Computed values

r2SCAN run on Si(CN2)2 (Pn-3m, No. 224) finished: formation energy = -0.21 eV/atom
HSE06 run on BiCu4Rh3(SO4)8 (C2/m, No. 12) finished: formation energy = -1.15 eV/atom
r2SCAN run on La3Rh6Sb5 (Pmmn, No. 59) finished: formation energy = -0.92 eV/atom
r2SCAN run on MgSb2O6 (Pbcn, No. 60) finished: formation energy = -1.85 eV/atom [measured: MgSb2O6 (bystromite (tetragonal), P42/mnm): formation enthalpy -2.007 eV/atom (powder, 298.15 K, high-temperature oxide melt solution calorimetry)]